Net moment, by material and method

BaYMn2O5 (P4/nmm)
- calculated, r2SCAN: 0 μB/atom
- calculated, r2SCAN+U: 0 μB/atom
- calculated, PBE+U: 0 μB/atom
- measured: 0.1056 μB (saturation moment per atom, powder, magnetization)

L21 Co2CrIn
- calculated, PBEsol+SOC: 0.785 μB/atom
- calculated, LDA: 0.771 μB/atom
- calculated, r2SCAN: 0 μB/atom
- calculated, BEEF-vdW: 0.801 μB/atom
- calculated, PBEsol: 0.778 μB/atom
- calculated, r2SCAN+rVV10: 0.859 μB/atom
- calculated, WC: 0.784 μB/atom
- measured: 0.275 μB (saturation moment per atom, Heusler)

α″-Fe8N
- calculated, r2SCAN+SOC: 2.278 μB/atom
- calculated, PBE: 2.132 μB/atom
- calculated, HISS: 2.491 μB/atom
- calculated, OFR2: 2.109 μB/atom
- calculated, r2SCAN: 2.342 μB/atom
- calculated, HSE12: 2.518 μB/atom
- calculated, HSE06: 2.425 μB/atom
- calculated, PBEsol: 2.024 μB/atom
- measured: 2.58 μB (saturation moment per atom, α'', body-centred tetragonal, per Fe atom)
- measured: 2.09 μB (saturation moment per atom, α'')

lawrencite (FeCl2) (R-3m)
- calculated, PBE: 1.333 μB/atom
- calculated, RPBE: 1.333 μB/atom
- calculated, BEEF-vdW: 1.333 μB/atom
- calculated, B3LYP: 1.333 μB/atom
- measured: 1.467 μB (saturation moment per atom, single crystal, in a saturating field, 4.2 K, saturation magnetisation above the metamagnetic transition)

L21 Fe2MnAl
- calculated, AM05: 0.509 μB/atom
- calculated, PBEsol: 0.506 μB/atom
- calculated, PBE: 0 μB/atom
- calculated, revTPSS: 0 μB/atom
- calculated, OFR2: 0 μB/atom
- measured: 0.295 μB (saturation moment per atom, spontaneous magnetisation)
- measured: 0.395 μB (saturation moment per atom, magnetization)
- measured: 0.3425 μB (saturation moment per atom, 2 K, spontaneous magnetization)
- measured: 0.33 μB (saturation moment per atom, spontaneous magnetisation)

KCeSe2 (R-3m)
- calculated, r2SCAN+rVV10: 0.25 μB/atom
- measured: 0.25 μB (saturation moment per atom, in a saturating field, in the basal plane, 0.42 K, isothermal magnetization)

Yb3Fe5O12 (Ia-3d)
- calculated, r2SCAN+U: 0.1 μB/atom
- calculated, r2SCAN: 0.1 μB/atom
- measured: 0.00345 μB (saturation moment per atom, garnet, 0 K)

PbFCl-type DyOCl
- calculated, PBEsol: 1.667 μB/atom
- calculated, r2SCAN: 1.667 μB/atom
- calculated, mTASK: 1.667 μB/atom
- calculated, r2SCAN+SOC: 1.653 μB/atom
- calculated, PBEsol+U: 1.667 μB/atom
- calculated, PBE0: 1.667 μB/atom
- calculated, HSE06: 1.667 μB/atom
- measured: 3.067 μB (saturation moment per atom, tetragonal PbFCl-type, single crystal, in a saturating field, along a, 2 K, magnetometry)

Fe2AlB2 (Cmmm)
- calculated, PBE: 0.527 μB/atom
- calculated, MS-PBEl: 0.579 μB/atom
- calculated, HSE06: 0.62 μB/atom
- calculated, MS2: 0.577 μB/atom
- calculated, revPBE: 0.527 μB/atom
- calculated, r2SCAN: 0.598 μB/atom
- calculated, PBEsol: 0.471 μB/atom
- calculated, r2SCAN+rVV10: 0.586 μB/atom
- measured: 0.48 μB (saturation moment per atom, 2 K, saturation magnetisation)
- measured: 0.5 μB (saturation moment per atom, orthorhombic AlFe2B2 type, powder, SQUID magnetometry)

NdIr2 (Fd-3m)
- calculated, LDA: 0.996 μB/atom
- calculated, r2SCAN: 1.005 μB/atom
- calculated, HSE06: 1.048 μB/atom
- calculated, AM05+U: 1.068 μB/atom
- calculated, rMS-RPBEl: 1.001 μB/atom
- calculated, LDA+U: 1.095 μB/atom
- calculated, PBEsol+SOC: 0.984 μB/atom
- calculated, PBEsol: 0.985 μB/atom
- measured: 0.49 μB (saturation moment per atom, cubic Laves)

LiMgPdSn-type MnCoNiGa
- calculated, r2SCAN: 1.262 μB/atom
- measured: 1.117 μB (saturation moment per atom, 5 K, SQUID magnetometry)

NaGdS2 (R-3m)
- calculated, PBEsol+U+SOC: 1.739 μB/atom
- calculated, PBE: 0 μB/atom
- calculated, MS1: 1.75 μB/atom
- calculated, PBEsol: 0 μB/atom
- calculated, HSE06: 0 μB/atom
- calculated, r2SCAN+rVV10: 0 μB/atom
- calculated, LDA: 1.75 μB/atom
- calculated, r2SCAN: 0 μB/atom
- measured: 1.8 μB (saturation moment per atom, powder, 0.5 K, SQUID magnetometry)